Compound  Space group  Theory  Result  observed
FeGaTeO6  P-31c, No. 163  HSE06  computed smallest valence-to-conduction band separation at the same k-point 3.49 eV  -
CdC4HO4N3·2H2O  P21/c  HSE06  computed smallest valence-to-conduction band separation at the same k-point 5.45 eV  -
GeAs2Se4  R-3m, No. 166  HSE06+D3  computed smallest valence-to-conduction band separation at the same k-point 0.71 eV; computed SOC-corrected band gap 0.65 eV; density 5.93 g cm⁻³; E_hull (compound itself excluded from the hull) 55 meV/atom  -
orthorhombic CdP2  -  HSE06  computed smallest valence-to-conduction band separation at the same k-point 2.43 eV; computed SOC-corrected band gap 2.11 eV  CdP2 (P43212): band gap = 2.02 eV (single crystal, 293 K); CdP2 (phase not stated): band gap = 1.93 eV (approximate)
Be2PN3  Cmc21, No. 36  r2SCAN  computed smallest valence-to-conduction band separation at the same k-point 5.72 eV  -
Ca3(BO3)P  P63/mmc, No. 194  HSE06  computed smallest valence-to-conduction band separation at the same k-point 3.31 eV  -
Rb2Zn3SiAs4  Ibam  r2SCAN+rVV10  computed smallest valence-to-conduction band separation at the same k-point 0.80 eV  -
orthorhombic CaBi2Ta2O9  -  r2SCAN  computed smallest valence-to-conduction band separation at the same k-point 3.46 eV  -